[r2SCAN] fergusonite NbO4Y in C2/c, neutral Y vacancy, 24-atom simulation cell: mean outward shift of the defect site's first shell of neighbours = 0.160 Å, largest shift of a host atom = 0.321 Å
[PBEsol] TlGaTe2 in I4/mcm, Ge substituting for Ga, 1 in 8: substitution energy = 0.91 eV
[PET-OMat-S (machine-learned potential)] BiSeTeTl in R3m, neutral antisite Te on the Tl sublattice, 28-atom simulation cell, with respect to the elemental phases: formation energy = 1.63 eV
[PBEsol] LiNbS3 in R-3: volume = 19.0 Å³ per atom
[PBEsol] CGe2Si3 in P3m1, Ga incorporated on the Si sublattice (next to 1 C), sublattice concentration 1/12: density of states within about 0.4 eV of the Fermi level = 0.168 states/eV per atom
[r2SCAN] Fe2HfO4 in Fd-3m: density of states within about 0.4 eV of the Fermi level = 0.438 states/eV per atom, spin polarisation near the Fermi level = -99.87 %, largest spin moment on one atom = 3.652 μB
[PBE+D3(BJ)] MoNbSSe3 in P3m1, neutral Nb vacancy, 24-atom simulation cell: density of states within about 0.4 eV of the Fermi level = 0.251 states/eV per atom
[PET-OMat-S (machine-learned potential)] AgCuNiSn in F-43m: shear modulus (Hill average) = 29.58 GPa, Young's modulus (Hill average) = 81.65 GPa, elastic constant C11 = 126.8 GPa, elastic constant C12 = 107.1 GPa, elastic constant C44 = 59.07 GPa
[PBEsol] L12 MnPt3 in Pm-3m, (111) surface, 8.9 Å film (remark: doubtful): density of states within about 0.2 eV of the Fermi level = 0.977 states/eV per atom, spin polarisation near the Fermi level = 4.18 %
[rev-vdW-DF2] CdHgTe2 in P-4m2, As incorporated on the Te sublattice, sublattice concentration 1/16: calculated gap between filled and empty levels = 0.000 eV
[PBEsol] CdHf4Pt in C2/m: formation energy = -0.40 eV per atom
[SevenNet-l3i5 (machine-learned potential)] D019 AlTi3, Ga incorporated on the Al sublattice, sublattice concentration 1/6: substitution energy = -0.15 eV
[PBEsol] HfSi2Ti (0 1 0) surface in P2_1/m, 7.4 Å thick: surface energy = 2.11 J/m²
[PBEsol] Hf2N2O in C2/m, (100) surface, 11.1 Å film: surface energy = 1.74 J/m²
[MACE-MPA-0 (machine-learned potential)] GaInO6Sc2 in R3: transverse speed of sound in a polycrystal = 3.701 km/s, elastic Debye temperature = 541.8 K
[LDA+U] BaO6SbSrV in Pm: magnetic moment = 0.08 μB per atom
[GFN1-xTB (tight binding)] AsGa4P3 in P-43m: volume = 22.9 Å³ per atom
[r²SCAN+D3(BJ)] Bi4SSe5 in Pm: calculated smallest direct gap = 0.557 eV
[PBE+D3(BJ)] Sn4S5Se3 in P3m1: formation energy = -0.46 eV per atom
[PBE] Ge2SeSnTe2 in P3m1: bulk modulus = 33 GPa
[PBEsol] tetragonal OSn, Sb incorporated on the Sn sublattice, doped with 25% antimony: density of states within about 0.4 eV of the Fermi level = 0.200 states/eV per atom
[MS2] GeSi2Sn (11-20) surface in R3m, 4.1-Å-thick slab passivated with hydrogen: electron affinity = 2.81 eV
[HSE06] Ga3PAs2 in Imm2, (010) surface, 6.0 Å film: calculated smallest direct gap = 1.573 eV
[PBEsol] BeZn3S3Se in R3m, (11-20) surface, 3.8 Å film: calculated smallest direct gap = 3.106 eV
[LDA] Al2GaIn2N6Sc in Cm: calculated band gap = 1.65 eV
[TPSS] MoSSe in P-6m2, Bi incorporated on the Mo sublattice (next to 6 Se), sublattice concentration 1/8: calculated gap between filled and empty levels = 0.000 eV
[PBEsol] HfO4Zr in Pc: lattice constant a = 5.035 Å, lattice constant b = 5.239 Å, lattice constant c = 5.056 Å, density = 8.311 g/cm³, mean distance to the nearest neighbour = 2.064 Å, β of the conventional cell = 90.27 °
[revPBE] LiScCoH5 in P4/nmm, neutral Co-on-Li antisite, 32-atom cell: net spin moment of the cell = 2.008 μB, largest spin moment on one atom = 1.935 μB
[AM05] Ge5Si3Sn2 in Cm, Sb incorporated on the Sn sublattice (site 2 of 2), sublattice concentration 1/6: density of states within about 0.4 eV of the Fermi level = 0.160 states/eV per atom
[HSE06@PBE] BiClTe in P6_3mc: calculated band gap = 1.69 eV; vs experiment: band gap = 0.77 eV (an absorption edge that doping may raise slightly, at 5 K, by infrared transmission, on thin flakes)
[PET-OMAD-S (machine-learned potential)] HfZr in R-3m: bulk modulus = 95 GPa
[PBE] PbSc2Zn in P4/mmm (remark: doubtful: it includes the strain energy of another functional's geometry): formation energy = -0.33 eV per atom